Task: estimate the r2SCAN+U result for rhombohedral MnSnB2O6 (space group R-3, #148).
Answer: largest atomic magnetic moment 4.33 μB, μ0M 0.00 T and energy advantage of parallel spin alignment over the best alternative arrangement -1 meV per magnetic atom
Experiment gives it a saturation moment per atom of 0.502 μB (powder, in a saturating field, 1.8 K, saturation magnetization in fields up to 14 T).

Task: estimate the the RPA on the volume (on PBEsol's orbitals) result for monoclinic Na2S4O6·2H2O (space group C2, #5).
Answer: RPA atomic volume 13.35 Å3/atom

Task: estimate the r2SCAN result for rhombohedral AlBiO3 (0001).
Answer: surface energy 1.1 J m⁻²

Q: What does r2SCAN give for the (112) surface of TiW7 (space group P4/mmm)?
A: The workfunction is 4.8 eV.